Computed values

Within PBE+D4, In2SSe2 (space group P3m1, no. 156) (at 6 gigapascals) is found to have a calculated bandgap of 0.00 eV.

Within PBE0@PBE, wolframite-type magnesium tungstate (biaxially strained by -0.8% in the (100) plane) is found to have a calculated bandgap of 5.86 eV. In the lab, unstrained MgWO4 (wolframite, P2/c) shows a band gap of 4.06 eV (direct, optical absorption).

Cu6STe5 (space group Pmm2, no. 25) (biaxially strained by +1% in the (001) plane) was studied in r2SCAN meta-GGA, where its calculated bandgap equals 0.00 eV.

Within DFT (PBE), ZnCdSSe (space group R3m, no. 160) is found to have a calculated bandgap of 0.56 eV. Experimentally, Cd0.5Zn0.5S0.5Se0.5 (wurtzite, P63mc) has a band gap of 2.43 eV (film, 300 K, optical transmission).

Within LAK, hafnium tin titanium oxide (HfSn2TiO8) (space group C2/m, no. 12) is found to have a calculated bandgap of 2.69 eV.

Within DFT (PBE), Ga4Al2N5Sb (space group P3m1) is found to have a calculated bandgap of 0.00 eV.

Within r2SCAN meta-GGA, Ti2V2Si3Pd (space group Pm, no. 6) (uniaxial strain ∥ [001]: +1%) is found to have a calculated bandgap of 0.00 eV.

niobium vanadium selenide (NbVSe5) (space group Pmn21, no. 31) was studied in PBE+U, where its calculated bandgap equals 0.00 eV.

ZrHf2GeO8 (space group Pmm2, no. 25) was studied in r2SCAN meta-GGA, where its calculated bandgap equals 1.55 eV.

Within HSE06@PBE, InGaS2 (space group R3m) is found to have a calculated bandgap of 1.63 eV.

Within DFT (PBEsol), BiF3 (space group Pnma) (-4.5% biaxial strain in the (001) plane) is found to have a calculated bandgap of 4.44 eV.

SiO2 (space group P6322) (+2.4% biaxial strain in the (10-10) plane) was studied in HSE06@PBE, where its calculated bandgap equals 7.12 eV. Experiment gives unstrained SiO2 (quartz, P3121) a band gap of 9.0 eV (approximate).